Computed values

## CsLi3Br4 [Pm-3m]
DFT (PBEsol) results
bulk modulus: 19 GPa

## Li2MgCdSb2 [P-4m2]
DFT (r2SCAN) results
volume: 24.6 Å³/atom

## In3AlAs3Bi [R3m]
DFT (PBEsol) results
bulk modulus: 51 GPa

## Br [I4/m]
HISS results
computed band gap: 3.49 eV

## CdSb2PbO6 [R3]
DFT (PBEsol) results
hole mass (harmonic mean over directions): 2.909 m_e
shear modulus (Hill average): 13.92 GPa
Young's modulus (Hill average): 37.27 GPa
elastic constant C11: 104.5 GPa
elastic constant C12: 69.74 GPa

## CdGa2Te2Se2 [C2]
DFT (PBEsol) results
mean distance from Ga to its 2 nearest neighbours: 2.440 Å

## CdZn2O3 [P31m]
SOGGA results
volume: 13.1 Å³/atom

## Mn2Al2Ge [P-3m1]
MACE-MPA-0 (machine-learned potential) results
bulk modulus: 101 GPa

## CuPdAs [F-43m]
DFT (r2SCAN) results
energy of formation: -0.12 eV/atom

## MgTiPd2 [Fm-3m]
rSCAN results
density of states within about 0.2 eV of the Fermi level: 0.769 states/eV per atom
mean Fermi velocity: 4.189 10⁵ m/s

## V2SiO5 [I4_1/amd], uniaxial strain ε = -1.5% along [001]
DFT (r2SCAN) results
net moment: 0.50 μB/atom

## Sr2CaO3 [P-3m1]
evGW0@r2SCAN results
computed band gap: 5.57 eV

## ordered BaS0.2Se0.8 [Immm]
PET-OMat-S (machine-learned potential) results
bulk modulus: 36 GPa

## PbSnSe2 [P4/mmm], (001) plane strained biaxially by +1.6%
DFT (LDA) results
energy relative to the unstrained cell: 6.210 meV/atom
mean in-plane stress, positive in tension: 2.361 GPa

## Lu2In3Ga3N8 [P3m1]
DFT (PBEsol) results
remark: doubtful
mean electronic relative permittivity: 7.603
long-wavelength refractive index (mean over directions): 2.757

## orthorhombic PbO, (100) plane strained biaxially by +1%, remaining dimensions unchanged
HSE12 results
computed band gap: 3.26 eV
experimental value: unstrained PbO (Pbcm): band gap 2.7 eV (at an unstated temperature)